{"formula": "cubic Cu6O8Sn", "sg": "Fm-3m, No. 225", "case": "Cu_i^{0} defect, vs. pure elements, 30 atoms/cell", "xc": "r²SCAN+SOC", "remark": "doubtful: it includes the strain energy of another functional's geometry", "E_form [eV]": 2.03}
{"formula": "rhombohedral O3SrTi", "sg": "R3m, No. 160", "xc": "HSE06 hybrid DFT", "calculated E_gap [eV]": 3.56, "experimental value": "O3SrTi (perovskite, Pm-3m): band gap = 3.1 eV (indirect)"}
{"formula": "monoclinic IrY8Zn2", "sg": "C2/m, No. 12", "xc": "vdW-DF", "remark": "doubtful: it includes the strain energy of another functional's geometry", "heat of formation [eV per atom]": -0.32}
{"formula": "tetragonal Ni5PdTi2", "sg": "I4/mmm, No. 139", "xc": "DFT (PBEsol)", "average volume per atom [Å³/atom]": 11.8}
{"formula": "monoclinic In8N5P3", "sg": "Pm, No. 6", "case": "H_i^{0} defect, vs. pure elements, 32 atoms/cell", "xc": "DFT (PBEsol)", "E_form [eV]": 0.25}
{"formula": "monoclinic BaCrCuTe3", "sg": "P21/m, No. 11", "xc": "DFT (PBEsol)", "average volume per atom [Å³/atom]": 27.0}
{"formula": "TiAl2", "sg": "Pmmn", "case": "neutral Al-on-Ti antisite, 24-atom cell, Al-rich", "xc": "r2SCAN meta-GGA", "E_form [eV]": -0.48}
{"formula": "triclinic ordered Pt2Ge0.2Si0.8", "sg": "P-1, No. 2", "case": "Ga_Si defect (site 2 of 2), site fraction 1/8", "xc": "HSE06 hybrid DFT", "near-Fermi-level density of states (DOS, window half-width ≈ 0.4 eV) [states/eV per atom]": 0.184}
{"formula": "SnSeTe", "sg": "Pnma", "case": "(110) surface, 7.8 Å film", "xc": "HSEsol", "near-Fermi-level density of states (DOS, window half-width ≈ 0.2 eV) [states/eV per atom]": 0.320}
{"formula": "(010) monoclinic Ca3Ga4Ni2 surface", "sg": "C2/m, No. 12", "case": "4.3 Å thick layer", "xc": "HSE06 hybrid DFT", "near-Fermi-level density of states (DOS, window half-width ≈ 0.2 eV) [states/eV per atom]": 0.422}
{"formula": "triclinic MoNb2O8", "sg": "P1, No. 1", "case": "Sn_Nb defect (site 2 of 2), site fraction 1/6", "xc": "RS-DDH", "calculated width of the largest electronic gap close to EF [eV]": 2.668, "calculated occupied-unoccupied gap [eV]": 0.000}
{"formula": "triclinic Ca3RhZn3", "sg": "P-1, No. 2", "xc": "r²SCAN+SOC", "near-Fermi-level density of states (DOS, window half-width ≈ 0.4 eV) [states/eV per atom]": 0.565}
{"formula": "rhombohedral CoCu6", "sg": "R-3, No. 148", "xc": "HSE06 hybrid DFT", "near-Fermi-level density of states (DOS, window half-width ≈ 0.4 eV) [states/eV per atom]": 0.255, "spin polarization near EF [%]": -6.73, "maximum local spin moment [Bohr magnetons]": 2.025}
{"formula": "cubic Ag16Ca6N", "sg": "Im-3m, No. 229", "case": "Ag_i^{0} defect, vs. pure elements, 46 atoms/cell", "xc": "PET-OMat-S (machine-learned potential)", "E_form [eV]": 1.77}
{"formula": "Ba3Pd7In2", "sg": "C2/m", "case": "(100) surface, 9.4 Å film", "xc": "r²SCAN-L", "near-Fermi-level density of states (DOS, window half-width ≈ 0.2 eV) [states/eV per atom]": 0.483}
{"formula": "Co2Ni2Pd", "case": "film, in (10-11) orientation,, roughly 9 angstroms thick, using the ordered phase's crystallographic axes", "xc": "DFT (PBEsol)", "near-Fermi-level density of states (DOS, window half-width ≈ 0.2 eV) [states/eV per atom]": 1.329, "spin polarization near EF [%]": -70.07, "maximum local spin moment [Bohr magnetons]": 1.906}
{"formula": "Fe4Pt5", "sg": "I4/mmm", "xc": "EAM (force field)", "bulk modulus B [GPa]": 220}
{"formula": "trigonal Pt2Se7TeZr2", "sg": "P3m1, No. 156", "case": "Ta_Zr defect (site 1 of 2), site fraction 1/6", "xc": "DFT-LDA", "near-Fermi-level density of states (DOS, window half-width ≈ 0.4 eV) [states/eV per atom]": 0.288}
{"formula": "antifluorite Li2S", "sg": "Fm-3m, No. 225", "case": "Cd_Li defect, site fraction 1/32", "xc": "r2SCAN meta-GGA", "unit-cell edge length a [Å]": 5.739, "mean distance between the dopant and its 4 nearest neighbours [Å]": 2.719, "change in cell volume per atom [%]": 2.949}
{"formula": "monoclinic O2Zr", "case": "Na_Zr defect, site fraction 1/8", "xc": "DFT (PBEsol)", "net spin magnetization integrated over the cell [Bohr magnetons]": 3, "maximum local spin moment [Bohr magnetons]": 0.687}
{"formula": "LiFeW2O8", "sg": "C2/c", "xc": "HSE06 hybrid DFT", "remark": "not the ground state", "calculated width of the largest electronic gap close to EF [eV]": 3.475, "calculated occupied-unoccupied gap [eV]": 3.475, "maximum local spin moment [Bohr magnetons]": 4.168, "experimental value": "ordered moment = 4.2 μB (for Fe, give or take 0.1, the amplitude of a nearly circular cycloid, at 5 K, by neutron diffraction, on a powder)"}
{"formula": "tetragonal Co3Pd5", "sg": "P4/mmm, No. 123", "xc": "SevenNet-0 (machine-learned potential)", "Voigt–Reuss–Hill shear modulus [GPa]": 57.05, "VRH Young's modulus [GPa]": 153.6, "stiffness matrix element C11 [GPa]": 289.9, "stiffness matrix element C12 [GPa]": 58.48, "stiffness matrix element C13 [GPa]": 145.9, "stiffness matrix element C33 [GPa]": 213.5}
{"formula": "orthorhombic Ga8RhSc2", "sg": "Cmmm, No. 65", "case": "V_Ga^{0} defect (site 3 of 3), 33 atoms per supercell", "xc": "r²SCAN+D3(BJ)", "near-Fermi-level density of states (DOS, window half-width ≈ 0.4 eV) [states/eV per atom]": 0.323}
{"formula": "monoclinic SSb4SeTe4", "sg": "Cm, No. 8", "xc": "rev-vdW-DF2", "heat of formation [eV per atom]": -0.17}
{"formula": "(100) tetragonal AgPRuSr surface", "sg": "P4/nmm, No. 129", "case": "6.0 Å thick layer", "xc": "DFT-LDA", "remark": "doubtful: it includes the strain energy of another functional's geometry", "surface energy per unit area [J/m^2]": 1.37}
{"formula": "Fe5Sn", "sg": "C2/m", "case": "(110) surface, 14.2 Å film", "xc": "r2SCAN meta-GGA", "near-Fermi-level density of states (DOS, window half-width ≈ 0.2 eV) [states/eV per atom]": 0.517, "spin polarization near EF [%]": -36.14, "maximum local spin moment [Bohr magnetons]": 3.014}
{"formula": "monoclinic Co3Fe2Ni4", "sg": "C2/m, No. 12", "xc": "DFT-LDA", "calculated E_gap [eV]": 0.00}
{"formula": "Ti3CoS6", "sg": "R-3", "case": "(11-20) surface, 5.7 Å film", "xc": "SevenNet-0 (machine-learned potential)", "surface energy per unit area [J/m^2]": 0.50}
{"formula": "InTe-II", "case": "Be_In defect, site fraction 1/16", "xc": "HSE06 hybrid DFT", "substitution energy [eV]": 0.80}
{"formula": "triclinic Cd3MgS3Se", "sg": "P1, No. 1", "case": "Bi_Cd defect (next to 3 S and 1 Se), site fraction 1/12", "xc": "DFT-LDA", "remark": "doubtful: the moment doesn't fit the electron count, so bands are partly filled on this k-mesh", "net spin magnetization integrated over the cell [Bohr magnetons]": 0.833, "maximum local spin moment [Bohr magnetons]": 0.524}
{"formula": "(100) tetragonal Cs2SnTe4Zn surface", "sg": "I-42m, No. 121", "case": "4.5 Å thick layer", "xc": "r²SCAN+SOC", "calculated E_gap [eV]": 1.74}
{"formula": "cubic CoHfInIr", "sg": "F-43m, No. 216", "xc": "TASK", "magnetic moment [μB per atom]": 0.27}